Ba2Ag2ZnO2Se2 (I4/mmm) by LDA+U → average volume per atom 18 A^3/atom
MoAu<sub>5</sub> (P2/m) by SevenNet-l3i5 (machine-learned potential) → average volume per atom 18 A^3/atom
C<sub>6</sub>H<sub>6</sub>Se<sub>4</sub> (P2<sub>1</sub>) by HSE06+D3 → average volume per atom 15 A^3/atom
bismuth-IV (Cmce) by HSEsol → average volume per atom 31 A^3/atom [observed: Bi (R-3m): volume = 35.39 Å³/atom (diffraction)]
Ba4PbO5 (I4/m) by MACE-MPA-0 (machine-learned potential) → average volume per atom 21 A^3/atom
SrMg2InGe (I4mm), at 4.5 GPa by PET-OMat-S (machine-learned potential) → average volume per atom 24 A^3/atom
Ba<sub>2</sub>NiLi<sub>3</sub>Si<sub>2</sub> (P3m1) by r2SCAN+rVV10 → average volume per atom 22 A^3/atom
C<sub>6</sub>H<sub>4</sub>O<sub>4</sub> (P2<sub>1</sub>/c) by r2SCAN+D3(BJ) → average volume per atom 10 A^3/atom
VFeCoAg (Pmmm) by r2SCAN (remark: doubtful: it relaxed to a cell whose proportions differ from the given one's by over 8%) → average volume per atom 14 A^3/atom
Hg<sub>3</sub>HfSe<sub>2</sub>Br<sub>6</sub> (P2<sub>1</sub>/c) by r2SCAN → average volume per atom 31 A^3/atom
VAs (vanadium arsenide) (I4<sub>1</sub>md) by PBEsol → average volume per atom 15 A^3/atom
La2Ni4AlSi3 (P-4m2) by PBEsol → average volume per atom 16 A^3/atom
rhombohedral graphite (carbon) (R-3m), under uniaxial strain of -0.5% in the [11-20] direction by r2SCAN+rVV10 → average volume per atom 9 A^3/atom [observed: unstrained C (R-3m): volume = 8.74 Å³/atom (diffraction)]
TiAl<sub>7</sub> (Fm-3m), under biaxial strain of -1% in the (001) plane by PBEsol → average volume per atom 16 A^3/atom
OsO<sub>4</sub> (osmium tetroxide) (C2/c), under 1.5 GPa pressure by MACE-MPA-0+D3(BJ) (machine-learned potential) → average volume per atom 15 A^3/atom [observed: OsO4 (C2) at ambient pressure: volume = 16.43 Å³/atom (diffraction)]
BaPtZn<sub>3</sub> (Pm-3m) by r2SCAN → average volume per atom 23 A^3/atom